Within vdW-DF2, Pd3Hf (Pm-3m, #221) (remark: doubtful: the average over energy may be far from the value at the Fermi level itself, and can even change the other way) is found to have a density of states within about 0.4 eV of the Fermi level of 0.800 states/eV per atom. A neutral Nb vacancy (4-fold site) in Nb3Ge2 (P4/mbm) (30-atom cell) was studied in PBEsol, where its density of states within about 0.4 eV of the Fermi level equals 0.517 states/eV per atom. Within r2SCAN, Cr2Se3 (chromium(III) selenide) (P-31c, #163) is found to have a density of states within about 0.4 eV of the Fermi level of 0.153 states/eV per atom and a largest spin moment on one atom of 3.153 μB. As measured, Cr2Se3 (R-3) has an ordered moment of 2.6 μB (for Cr, 6.5 K, quoted from the magnetic structure study of Adachi et al.). V(Sb)^{×} in MnZr3Sc3Sb2 (P-62m, #189) (cell size N_atoms = 27) was studied in PBEsol (remark: doubtful: it relaxed to a cell whose proportions differ from the given one's by over 8%), where its density of states within about 0.4 eV of the Fermi level equals 1.186 states/eV per atom, its spin polarisation near the Fermi level equals 1.01 %, its net spin moment of the cell equals 1.943 μB and its largest spin moment on one atom equals 0.591 μB. Within AM05, V(Hf)^{×} (site 1 of 2) in IrWHf2O8 (Cmm2, #35) (cell size N_atoms = 24) is found to have a density of states within about 0.4 eV of the Fermi level of 0.397 states/eV per atom. Within r2SCAN, a neutral Mn-on-Fe antisite in MnFeSi2 (P4/mmm) (32-atom cell) (remark: doubtful: the cells may be in different spin or electronic states, so their differences needn't come from the stated change) is found to have a density of states within about 0.4 eV of the Fermi level of 0.495 states/eV per atom. Co(Fe) in IrFeO4 (I4_1md, #109) (substitution level 1/4) was studied in MGGAC (remark: doubtful), where its density of states within about 0.4 eV of the Fermi level equals 0.427 states/eV per atom, its spin polarisation near the Fermi level equals 0.31 %, its net spin moment of the cell equals 0.395 μB and its largest spin moment on one atom equals 3.693 μB. Within rev-vdW-DF2, Zr substituting for Y (5-fold site) in Y4C5 (Pbam) (1 in 16) (remark: doubtful: the cells may differ in a second way, such as a distortion that only some of them made, so their differences needn't come from the stated change) is found to have a density of states within about 0.4 eV of the Fermi level of 0.310 states/eV per atom.